Mn5Ga [Cmmm] | r2SCAN | calculated band gap: 0.0 eV
Pt5YSi [P4/mmm, #123] | r2SCAN | enthalpy of formation: -1.0 eV per atom
PuGe3 [Pm-3m, #221] | r2SCAN | energy cost of the most favourable interchange of two atoms of different species: 3.30 eV
ZrNa2Te3 [C2/m, #12] | r2SCAN+rVV10 | incompressibility: 31 GPa
MgCuO2 [Cmme, #67] | r2SCAN+rVV10 | net magnetization: 0.0 μB/atom
Al2Ca4Si2O11 [C2, #5] | r2SCAN+rVV10 | calculated band gap: 5.5 eV
GaCu2BSe4 [I-4, #82] | a fit to the RPA's screening (on r2SCAN's bands) | inverse range of the dielectric screening: 1.27 Å⁻¹
Rb2Pd(IO3)6 [R-3], (10-11) surface, on: cation | r2SCAN | E_ads(CO) on a metal or metalloid ion: -0.18 eV | E_ads(H2O) on a metal or metalloid ion: -0.77 eV | cation-site adsorption energy of CO relative to that of H2O: 0.60 eV
Co2Y3Si7 [Cmmm, #65] | r2SCAN | calculated band gap: 0.0 eV
Ca4Al6O12S [I-43m] | HSE06 | calculated band gap: 5.0 eV
RbGd2CuSe4 [Cmcm] | r2SCAN+rVV10 | mean atomic volume: 26 Å^3/atom; vs experiment: volume 26.63 Å³/atom (diffraction)
Ti3Hf2C4 [C2/m, #12], face: (3 1 -2), rich: C | r2SCAN | surface energy of the most stable (31−2) termination in the C-rich limit: 1.88 J m-2 | work function of the energetically preferred (31−2) termination in the carbon-rich limit: 3.62 eV